Q: What does DFT (LDA) give for InCu3O2 (space group #3) (+3.6% isotropic strain within the (001) plane)?
A: The volume per atom is 14.6 Å3/atom.

Task: estimate the MACE-MPA-0+D3(BJ) (machine-learned potential) result for GeTeO4 (space group Cmmm).
Answer: volume per atom 12.0 Å3/atom

Task: estimate the DFT-PBE result for hexagonal close-packed elemental magnesium.
Answer: volume per atom 22.8 Å3/atom
As measured, it has a volume of 23.24 Å³/atom (diffraction).

Task: estimate the PET-OMAD-S (machine-learned potential) result for HfRhGe (space group #189) (+0.75% isotropic strain within the (0001) plane).
Answer: volume per atom 16.1 Å3/atom

Q: What does DFT-PBEsol give for Ge9C (space group #160)?
A: The volume per atom is 20.7 Å3/atom.

Task: estimate the DFT-PBEsol result for WMoO6 (space group #123) (pressurized to 12 GPa).
Answer: volume per atom 13.1 Å3/atom

Task: estimate the DFT (LDA) result for YSiGeTaO8 (space group #119).
Answer: volume per atom 11.2 Å3/atom

Q: What does rigid-ion Morse (force field) give for cubic strontium titanium trioxide (space group #221) (+1% isotropic strain within the (110) plane)?
A: The volume per atom is 12.2 Å3/atom.
In the lab, unstrained SrTiO3 (Pm-3m) shows a volume of 11.91 Å³/atom (diffraction).

Q: What does PBE+U give for CsNiZrF7 (space group #63)?
A: The volume per atom is 15.7 Å3/atom.

Q: What does PET-MAD-S 1.6+D3(BJ) (machine-learned potential) give for K2TaNbO6 (space group #99) (-0.8% isotropic strain within the (001) plane)?
A: The volume per atom is 12.7 Å3/atom.

Task: estimate the DFT (r2SCAN) result for ScGaAl2P4 (space group #123) (+2% isotropic strain within the (001) plane).
Answer: volume per atom 17.5 Å3/atom

Q: What does AM05 give for KNa2Cl3 (space group #71) (+3% [100] uniaxial strain)?
A: The volume per atom is 26.6 Å3/atom.

Q: What does DFT (r2SCAN) give for Si2GeSn (space group #156) (+2.25% [11-20] uniaxial strain)?
A: The volume per atom is 24.6 Å3/atom.

Task: estimate the DFT (LDA) result for ZrTaNbN3 (space group #15) (-0.5% [001] uniaxial strain).
Answer: volume per atom 10.8 Å3/atom

Task: estimate the DFT (LDA) result for Pb2STe (space group P3m1).
Answer: volume per atom 35.9 Å3/atom

Task: estimate the DFT (LDA) result for B2NP (space group R3m) (+3% biaxial strain in the (0001) plane).
Answer: volume per atom 9.0 Å3/atom